{"compound": "Al3 Ca2 Zn1", "space_group": "R-3m, no. 166", "method": "DFT-PBEsol", "bulk modulus B [GPa]": 58}
{"compound": "ordered BSi1.5Ge0.5P", "space_group": "C2, no. 5", "method": "DFT-HSE06", "density [g/cm3]": 3.217, "mean distance to the closest neighbouring atom [Å]": 2.088, "lattice constant a [Å]": 11.11, "length of lattice vector b [Å]": 4.999, "lattice constant c [Å]": 5.002, "lattice angle β of the conventional cell [deg]": 116.7}
{"compound": "tungsten trioxide (WO3)", "space_group": "Pbcm, no. 57", "system": "uniaxially strained by +1.5% along [100]", "experimental value": "unstrained WO3 (phase not stated): band gap 2.8 eV (indirect, approximate)", "method": "DFT-HSE06", "theoretical E_g [eV]": 2.56}
{"compound": "Ag4 In1 S8 Y3", "space_group": "C2/m, no. 12", "method": "MACE-MPA-0 (machine-learned potential)", "average volume per atom [Å^3/atom]": 26.9}
{"compound": "Ga1 Si1 Ti1", "space_group": "Cmcm, no. 63", "system": "uniaxially strained by -0.8% along [010]", "method": "DFT-r2SCAN", "average volume per atom [Å^3/atom]": 14.9}
{"compound": "Br6 Na2 Th1", "space_group": "P-31m, no. 162", "method": "r²SCAN+D3(BJ)", "average volume per atom [Å^3/atom]": 33.0}
{"compound": "Ir1 Ta1", "space_group": "P4/mmm, no. 123", "method": "HSEsol", "remark": "without LO-TO splitting", "maximum zone-center phonon frequency (no LO-TO splitting) [cm⁻¹]": 184}
{"compound": "PdCuBiO", "space_group": "P4/nmm", "method": "DFT-PBEsol", "DOS within ~0.2 eV of E_F [states/eV per atom]": 0.461, "elastic constant C11 [GPa]": 134.9, "elastic constant C12 [GPa]": 96.86, "elastic constant C13 [GPa]": 18.36, "elastic constant C33 [GPa]": 34.54, "elastic constant C44 [GPa]": -2.14}
{"compound": "Cs2 K1 La3 Te6", "space_group": "C2/m, no. 12", "method": "DFT-HSE06", "theoretical E_g^dir [eV]": 2.599}
{"compound": "Be4 Cd1 Te5", "space_group": "I-4m2, no. 119", "system": "[001] axis strained by +1.6%, remaining dimensions unchanged", "method": "HISS", "theoretical E_g^dir [eV]": 2.813, "energy difference ΔE with respect to the unstrained lattice [meV/atom]": 1.915, "uniaxial normal stress (compression negative) [GPa]": 1.559}
{"compound": "antimony trifluoride (SbF3)", "space_group": "Ama2, no. 40", "method": "r²SCAN+D3(BJ)", "remark": "without LO-TO splitting", "maximum zone-center phonon frequency (no LO-TO splitting) [cm⁻¹]": 576}
{"compound": "MoIr3", "space_group": "P63/mmc", "experimental value": "a = 5.487, c = 4.385 Å (polycrystal, X-ray powder diffraction)", "method": "DFT-r2SCAN", "lattice constant a [Å]": 5.503, "lattice constant c [Å]": 4.387, "density [g/cm3]": 19.41, "mean distance to the closest neighbouring atom [Å]": 2.707}
{"compound": "Ba1 Cu1 Mg1", "space_group": "P-6m2, no. 187", "method": "DFT-PBEsol", "lowest ω_opt(Γ) (< 0 if imaginary) [cm⁻¹]": 71.79}
{"compound": "Au1 Ga1 Zr2", "space_group": "Cmmm, no. 65", "method": "DFT-PBEsol", "lowest ω_opt(Γ) (< 0 if imaginary) [cm⁻¹]": 48.79}
{"compound": "Al1 Fe1 Mn1 Mo1", "space_group": "P4mm, no. 99", "system": "(100) in-plane biaxial strain of +1.2%", "method": "DFT (LDA)", "DOS within ~0.2 eV of E_F [states/eV per atom]": 0.453, "average Fermi velocity [10⁵ m/s]": 2.644, "energy difference ΔE with respect to the unstrained lattice [meV/atom]": 4.492, "average in-plane normal stress (+ tensile, − compressive) [GPa]": 5.104}
{"compound": "Bi1 Br1 Ca4 Te2", "space_group": "I4/mmm, no. 139", "system": "under an applied pressure of 1.5 GPa", "method": "DFT-HSE06", "theoretical E_g [eV]": 1.68}